Computed values

Q: What does DFT-r2SCAN give for La4N2Se2S [C2/m]?
A: The shear modulus is 26.1 GPa, the Young's modulus is 67.9 GPa, the Poisson ratio is 0.30, the density is 5.79 g/cm³, the hydrostatic bulk modulus is 56.8 GPa and the universal anisotropy index is 1.8.

Q: What does r2SCAN+U give for CaNiOs2O8 [Cmmm]?
A: The sizes of spin moments (with spin-orbit coupling, Ni) is 1.67 μB.

Q: What does DFT-HSE06 give for Cs3TeSe [P-6]?
A: The theoretical least direct gap is 2.24 eV, the theoretical band gap with spin-orbit coupling is 1.90 eV and the theoretical least direct gap with spin-orbit coupling is 2.08 eV.

Task: estimate the r2SCAN+rVV10 result for SrLaPd2Sb2 [P-3m1].
Answer: field gradient Vzz (Sr) -1.61 ×10²¹ V/m², field gradient's asymmetry (Sr) 0.00, quadrupole coupling size (Sr) 11.9 MHz, highest NQR line (Sr) 1.98 MHz, field gradient Vzz (La) -0.70 ×10²¹ V/m² and field gradient's asymmetry (La) 0.00

Q: What does DFT-r2SCAN give for La2ScAu4Al3 [P-4m2]?
A: The mean Bader charge (La) is 1.56 e, the mean Bader charge (Sc) is 1.52 e, the mean Bader charge (Au) is -2.25 e and the mean Bader charge (Al) is 1.46 e.

Q: What does DFT-r2SCAN give for Au7Al2Sn2 [P-1]?
A: The nearest neighbours (Au–Al) is 2.59 Å and the nearest neighbours (Au–Sn) is 2.77 Å.

Q: What does DFT-r2SCAN give for Chevrel-phase Mo6SrSe8?
A: The plasma frequency is 1.05 eV, the rms Fermi velocity is 1.28 ×10⁵ m/s, the resistivity times mean free path is 68.3 ×10⁻¹⁶ Ω m², the lowest plasma frequency is 1.01 eV, the highest plasma frequency is 1.13 eV and the resistivity times mean free path along best axis is 64.2 ×10⁻¹⁶ Ω m².

Task: estimate the r2SCAN+U result for Mn3P2O8 [P2_1/c].
Answer: volume 13.5 Å³ per atom
Measurements on Mn3P2O8 (P21/c) find a volume of 12.00 Å³/atom (diffraction).